First-principles data

compound	symmetry	method	remark	result	observed
tetragonal SbSc3Si(001) surface	I4/mmm	r2SCAN	-	specific surface energy 0.48 J m⁻²	-
cubic La3NaSe3Si	I4132	r2SCAN	-	computed VBM–CBM gap 0.26 eV	-
tetragonal MnN2Ti	P4/mmm	r2SCAN	-	volume per atom 9.4 A^3/atom	-
rhombohedral ZnIn2S4	R3m	HSE06	-	computed Eg (direct) 1.10 eV	optical gap 2.99 eV (from a fit that assumes a direct allowed transition, at 91 K, by optical absorption, on a single crystal)
hexagonal Pd7Ru	P63/mmc	r2SCAN	-	magnetization M 0.69 μB/atom	-
monoclinic AgAuPt4	C2/m	r2SCAN	-	energy relative to competing phases 25 meV atom⁻¹; DOS at EF 1.23 per eV per atom	-
triclinic Mn8O40PbSi15	P-1	r2SCAN+U	the magnetic order is undecided	magnetization M 0.00 μB/atom	-
monoclinic LiSe2Si	P2/m	the study of doping limits (r2SCAN, against HSE06's band edges)	-	n-type doping limit below the conduction band minimum 0.54 eV; p-type doping limit relative to the valence band maximum 0.24 eV; lower of the n-type and p-type doping limits 0.24 eV	-